crystal & symmetry & system & functional & remark & result & measured \\
\hline
N$_4$Sc$_3$Ti & Pm$\bar{3}$m & -1.5% isotropic strain within the (110) plane & PBE & doubtful & density of states within about 0.2 eV of the Fermi level 0.164 states/eV per atom & - \\
ordered Mg$_{0.5}$Zn$_{0.5}$Se & R3m & - & PBEsol & - & energy of formation -0.93 eV per atom & - \\
Cu$_3$Pb & P$\bar{6}$m2 & - & PBEsol & - & density 9.665 g/cm³; mean distance to the nearest neighbour 2.512 Å; lattice constant a 3.660 Å; lattice constant c 5.892 Å; mean distance from the Pb site to its 12 nearest neighbours 3.075 Å & - \\
ordered ZnS$_{0.6}$Se$_{0.2}$Te$_{0.2}$ & Imm2 & - & r2SCAN & - & mean electron mass 0.16 electron masses & - \\
GaO$_4$V & Pmc2$_1$ & - & PBEsol & - & hole mass (harmonic mean over directions) 2.569 m_e & - \\
VMnB8 & P2/m & - & PBE & - & volume 7.5 Å³ per atom & - \\
ordered Al$_{0.25}$Ga$_{0.75}$Te$_{0.375}$Se$_{0.375}$S$_{0.25}$ & Pm & 6 GPa & r²SCAN+D3(BJ) & - & volume 22.8 Å³ per atom & - \\
ordered Sb$_{0.5}$P$_{1.5}$In & P$\bar{6}$m2 & keeping the SbIn$_2$As$_3$ lattice & PBE & - & mean distance to the nearest neighbour 2.900 Å; mean distance from the P site to its 6 nearest neighbours 2.916 Å & - \\
Al$_5$Co$_4$NbTi$_2$ & Pm & -0.75% isotropic strain within the (100) plane & PBEsol & - & density of states within about 0.4 eV of the Fermi level 0.781 states/eV per atom; energy relative to the unstrained cell 1.224 meV/atom; mean in-plane stress, positive in tension -2.076 GPa & - \\
MgZnO2 & R-3m & - & PBEsol & without LO-TO splitting & top optical phonon 614 cm⁻¹ & - \\
TiTa2Al9 & Fmmm & - & r2SCAN & - & calculated band gap 0.00 eV & - \\
O$_5$Ta$_2$ & I4/mmm & - & LDA & - & calculated smallest direct gap 1.506 eV & O5Ta2 (Amm2): band gap 4.0 eV (powder, diffuse reflectance) \\
monoclinic HfO2 & P21/c & -2% uniaxial strain along [010] & PBE & - & longest distance from O to its first shell of neighbours 2.285 Å; mean transverse strain 0.766 % & - \\
ordered W$_{0.5}$Mo$_{0.5}$S$_{1.75}$Te$_{0.25}$ & P3m1 & - & PET-OMAD-S+D3(BJ) (machine-learned potential) & - & shear modulus (Hill average) 50.39 GPa; Young's modulus (Hill average) 125.0 GPa; elastic constant C11 233.7 GPa; elastic constant C12 64.36 GPa; elastic constant C13 24.43 GPa; elastic constant C33 101.1 GPa & - \\
BiNaS$_2$ & R$\bar{3}$m & 3 GPa & PBE0 & - & calculated band gap 2.81 eV & BiNaS2 (alloy, Fm-3m): band gap 1.4 eV (nanostructure, optical absorption) \\
Na2MgCd & P63/mmc & - & LDA & - & lattice constant a 4.998 Å; lattice constant c 9.508 Å; density 2.950 g/cm³; mean distance to the nearest neighbour 3.009 Å & - \\
LiSbS2 & C2/c & +0.8% uniaxial strain along [010] & PBEsol & - & volume 19.8 Å³ per atom & - \\
ordered Sn$_{0.375}$Si$_{0.625}$ & P$\bar{4}$3m & - & PBEsol & - & mean electron mass 0.17 electron masses & - \\
CoPtNi2 & P2/m & - & PBE & - & volume 12.3 Å³ per atom & - \\
AlGaInN$_3$ & Imm2 & - & PBEsol & - & hole mass (harmonic mean over directions) 0.368 m_e; shear modulus (Hill average) 85.19 GPa; Young's modulus (Hill average) 219.4 GPa; Poisson's ratio (Hill average) 0.288; Vickers hardness (empirical estimate) 12.86 GPa & - \\
TaNb2C3 & P-6m2 & +2.4% biaxial strain in the (0001) plane & PBEsol & - & lattice constant a 3.774 Å; lattice constant c 13.09 Å; density 8.289 g/cm³; mean distance to the nearest neighbour 2.178 Å; shortest distance from Nb to its first shell of neighbours 2.179 Å; longest distance from Nb to its first shell of neighbours 2.188 Å & - \\
beta-Si$_2$Sr & I4$_1$/amd & +0.75% isotropic strain within the (001) plane & PET-OMAD-S (machine-learned potential) & - & energy relative to the unstrained cell 0.803 meV/atom; mean in-plane stress, positive in tension 0.769 GPa & - \\
Rb2WBr6 & Fm-3m & - & PBE & - & energy of formation -1.13 eV per atom & formation enthalpy -1106 kJ/mol (single crystal, 298 K) \\
NiPdSi$_4$ & R$\bar{3}$m & - & r²SCAN+rVV10 & - & calculated band gap 0.00 eV & - \\